Simulation summary

compound; space group; case; theory; remark; result; measured
Pt2SSe3; P21/m; uniaxial [001] strain of -1.5%, laterally clamped; GFN1-xTB (tight binding); doubtful: it relaxed to a cell whose proportions differ from the given one's by over 8%; "density of states within about 0.4 eV of the Fermi level 0.143 states/eV per atom; energy relative to the unstrained cell 1.378 meV/atom; uniaxial stress, positive in tension -1.581 GPa"; -
ScTaO4; P-4m2; at the lattice parameters of YTaO4; HSE06; -; theoretical band gap 4.03 eV; -
Bi2Te3; R-3m; -; PBE+D3(BJ); -; "lattice constant a 4.380 Å; lattice constant c 30.18 Å; density 7.956 g/cm³; mean distance to the nearest neighbour 3.100 Å"; a = 4.383, c = 30.487 Å (293 K, maximum-melting composition, slightly Bi-rich), density = 7.86 g/cm³ (trigonal)
HfZrO4; P-4m2; -; PET-OMat-S+D3(BJ) (machine-learned potential); -; volume 11.2 Å³/atom; -
low quartz (SiO2); -; -; r2SCAN; -; theoretical band gap 6.60 eV; band gap = 8.9 eV (α-quartz)
Al2PSb; R3m; -; PBE; -; "density 3.396 g/cm³; mean distance to the nearest neighbour 2.468 Å"; -
ScIn2P2As; P-6m2; under 1.5 GPa pressure; PBE+D3(BJ); -; "lattice constant a 4.400 Å; lattice constant c 9.238 Å; density 4.411 g/cm³; mean distance to the nearest neighbour 2.540 Å; shortest distance from P to its first shell of neighbours 2.540 Å; longest distance from P to its first shell of neighbours 2.783 Å"; -
AlGaO3; R3c; -; PET-OMat-S (machine-learned potential); -; volume 9.4 Å³/atom; -
Ca2CoAg; P4/mmm; under biaxial strain of -2% in the (001) plane; PBEsol; -; strain normal to the (001) plane 2.234 %; -
MgCd4Se2Te3; I-4m2; -; HSEsol; -; theoretical band gap 1.54 eV; -
ZnPb; P-6m2; at the lattice parameters of CdPb; PET-MAD-S 1.6 (machine-learned potential); without LO-TO splitting; top optical phonon 69 cm-1; -
WSeTe; P-3m1; +2% (0001) biaxial strain, out-of-plane dimension fixed; LDA; -; theoretical smallest direct gap 1.065 eV; -
NaCl; -; -; PBE0; -; theoretical band gap 7.09 eV; band gap = 8.8 eV (cubic)
antifluorite Be2Si; -; under biaxial strain of +0.5% in the (001) plane; PBEsol; -; "density 2.100 g/cm³; mean distance to the nearest neighbour 2.279 Å; shortest distance from Si to its first shell of neighbours 2.279 Å; longest distance from Si to its first shell of neighbours 2.279 Å; strain normal to the (001) plane -0.638 %"; -
MnP-type VAs; -; under biaxial strain of +1% in the (010) plane; MACE-MPA-0 (machine-learned potential); -; "energy relative to the unstrained cell 2.475 meV/atom; mean in-plane stress, positive in tension 2.573 GPa"; -
Ba3HfZr2O9; Cmmm; -; revPBE; -; theoretical smallest direct gap 3.538 eV; -
Bi4Sb; I4/mmm; -; r2SCAN; -; density of states within about 0.2 eV of the Fermi level 0.622 states/eV per atom; -
alpha-Ti3AlC2; -; under biaxial strain of -1% in the (0001) plane; r2SCAN; doubtful: the average over energy may be far from the value at the Fermi level itself, and can even change the other way; density of states within about 0.4 eV of the Fermi level 0.304 states/eV per atom; -
InCu7O4; P2/m; -; PBE+U; -; hole mass (harmonic mean over directions) 0.867 m_e; -
Li6Se2ClI; P4/mmm; -; HSE06@PBE; -; theoretical smallest direct gap 4.406 eV; -
SnGe3Se4; Cm; -; PBEsol; -; volume 22.8 Å³/atom; -
MgZnO2; R-3m; -; HSE06@PBE; -; theoretical smallest direct gap 5.151 eV; MgZnO2 (alloy, P63mc): band gap = 4.5 eV (film)
Cd2TiSnO6; R3; under biaxial strain of +1% in the (0001) plane; HSE06; -; theoretical smallest direct gap 3.853 eV; -
InGaAl2N4; P3m1; under biaxial strain of +1% in the (0001) plane; PET-OMat-S+D3(BJ) (machine-learned potential); -; "energy relative to the unstrained cell 2.672 meV/atom; mean in-plane stress, positive in tension 3.514 GPa"; -